PET-MAD-S 1.6 (machine-learned potential) gives α-PbO2-type titanium(IV) oxide (-2% (100) biaxial strain) an E_strained − E_unstrained of 7.775 meV/atom and an avg. in-plane stress (+ = tension) of -6.123 GPa.
r2SCAN+rVV10 predicts that ZnSiN2 (space group P-6m2) (at 6 GPa) has a dilatation ΔV/V of -6.539 %.
r2SCAN+SOC predicts that SnGePb3 (space group Cm) (remark: doubtful: it includes the strain energy of another functional's geometry) has a formation enthalpy of 0.18 eV atom⁻¹.
r2SCAN+rVV10 predicts that AlB4N5 (space group R3m) has an effective mass of electrons of 0.48 m_e.
rev-vdW-DF2 predicts that SnCdTe2 (space group P4/nmm) (under 4 GPa) has an atomic volume of 28.0 A^3/atom.
MACE-MPA-0 (machine-learned potential) gives TiWTe8 (space group P422) (-1.2% (001) biaxial strain) an atomic volume of 28.6 A^3/atom.
GFN1-xTB (tight binding) gives SnSi5Ge6 (space group Pm) ([100] axis strained by +1.6%, remaining dimensions unchanged) an E_strained − E_unstrained of 2.325 meV/atom and an axial stress under uniaxial loading (tensile positive) of 1.921 GPa.
DFT (PBE) gives ZnGeN2 (zinc germanium dinitride) (space group R3m) (+2% [0001] uniaxial strain) an atomic volume of 12.1 A^3/atom. Experimentally, unstrained ZnGeN2 (Pna21) has a volume of 11.40 Å³/atom (diffraction).
HSE06 hybrid DFT predicts that YCu3Se3 (space group R-3) has a calculated lowest direct band-gap energy E_dir of 2.191 eV. Experimentally, YCu3Se3 (trigonal, P-3) has a band gap of 0.88 eV (thermal gap from conductivity).
DFT-LDA predicts that BaSrTi2O6 (BST 50/50) (space group Fm-3m) has a lattice constant a of 7.818 Å, a theoretical density of 5.791 g/cc and an average distance from each atom to its closest neighbor of 2.116 Å.
PBE+U predicts that PbNiAsO4 (space group P-1) has a formation enthalpy of -1.38 eV atom⁻¹.
DFT (PBEsol) predicts that SrBaMg4Sb4 (space group P2/m) has a mean distance between the barium site and the 6 closest atoms of 3.442 Å.
DFT-LDA predicts that InAlS3 (space group R32) has an atomic volume of 19.1 A^3/atom.
MACE-MPA-0 (machine-learned potential) predicts that Cd2GaIn3O8 (space group R-3m) has a formation enthalpy of -1.64 eV atom⁻¹.
SevenNet-0 (machine-learned potential) gives WMoO6 (space group P21) a frequency of the lowest Γ-point optical mode (negative values denote imaginary frequencies) of 34.18 cm⁻¹.
SCAN predicts that CsScF4 (space group I-4m2) has a directionally averaged hole effective mass (harmonic mean) of 5.234 m_e.
HSE06@PBE gives a 2D form of CdSeMoO6 (strained +3% along both in-plane axes) an IP of 9.63 eV.
DFT (PBE) gives KBiTe2 (space group R-3m) (-0.8% (0001) biaxial strain) (remark: without LO-TO splitting) a highest optical phonon frequency at Γ of 126 cm⁻¹.
PBE+D3(BJ) predicts that LiSbO2 (space group P3m1) (under 1 GPa) has a lattice constant a of 3.823 Å, a theoretical density of 4.589 g/cc, an average distance from each atom to its closest neighbor of 2.098 Å, a shortest bond length from Sb to its first coordination sphere of 1.981 Å, a longest Sb–neighbour distance in the first coordination sphere of 1.981 Å and a dilatation ΔV/V of -1.791 %.
DFT (PBE) predicts that KSrVO4 (potassium strontium orthovanadate) (space group Pnma) (-1.5% (100) biaxial strain) (remark: doubtful) has an effective mass of electrons of 4.91 m_e.
vdW-DF-C09 predicts that LiH2N (space group Fddd) has a ΔE (vs. I-4 phase) of 0.27 meV/atom.
MACE-MPA-0 (machine-learned potential) gives Sc2ZnO4 (space group R3m) a bulk elastic modulus of 147 GPa.
DFT-LDA predicts that α-germanium has a Poisson's ratio (Voigt–Reuss–Hill average) of 0.215, an empirical Vickers hardness estimate of 7.622 GPa, a longitudinal acoustic velocity (polycrystalline average) of 5.064 km/s, a speed of sound (shear waves, polycrystal) of 3.052 km/s and a ΘD (elastic) of 357.2 K. Experimentally, it has a Poisson's ratio of 0.278 (diamond cubic, 125 to 375 K), a Knoop hardness of 7.65 GPa, a longitudinal speed of sound of 5400 m/s, or 5.4 km/s (low frequency), a transverse speed of sound of 3.207 km/s (cubic, 0 K) and a Debye temperature of 370 K (diamond structure, approximate value).
GFN1-xTB (tight binding) gives InB7N8 (space group Amm2) (under 2 GPa) an atomic volume of 10.1 A^3/atom.
DFT (PBE) gives Fe (space group Fm-3m) (spins ferromagnetic) an average DOS within approximately ±0.4 eV of the Fermi level of 1.660 states/eV per atom and a spin polarization near the Fermi level of 15.93 %.
DFT (PBEsol) predicts that a 2D form of W2S3Se (uniaxial strain of -0.5% in the sheet plane, transverse to the shortest primitive vector) has an in-plane lateral strain of 0.099 %.
SCAN predicts that Li8SnO6 (octalithium stannate) (space group R-3) (under 9 GPa) (remark: doubtful) has a directionally averaged hole effective mass (harmonic mean) of 1.950 m_e.
PET-OMat-S (machine-learned potential) gives PdFePt3Ni3 (space group P-4m2) a GH of 77.16 GPa, a Young's modulus E in the Hill approximation of 204.2 GPa, an elastic stiffness coefficient c11 of 256.2 GPa, an elastic stiffness coefficient c12 of 169.7 GPa, an elastic stiffness coefficient c13 of 153.2 GPa and an elastic stiffness coefficient c33 of 269.4 GPa.
DFT (PBEsol) gives Fe2TiO4 (ferrous orthotitanate) (space group Fd-3m) an average DOS within approximately ±0.4 eV of the Fermi level of 0.467 states/eV per atom, a spin polarization near the Fermi level of -99.31 %, a GH of 52.28 GPa, a Young's modulus E in the Hill approximation of 143.8 GPa, an elastic stiffness coefficient c11 of 260.2 GPa and an elastic stiffness coefficient c12 of 158.3 GPa.
DFT-LDA predicts that zinc-blende GaSb (space group F-43m) (+1.6% biaxial strain in the (110) plane) has a frequency of the lowest Γ-point optical mode (negative values denote imaginary frequencies) of 217.7 cm⁻¹.
DFT (PBE) predicts that CaSrHf2O6 (space group Pmm2) has an atomic volume of 14.3 A^3/atom.
r2SCAN meta-GGA gives Sn4Ge7Si (space group P3m1) (shear strain of +2.25% between the [0001] and [11-20] directions) an E_strained − E_unstrained of 1.327 meV/atom and a σ_shear of 0.719 GPa.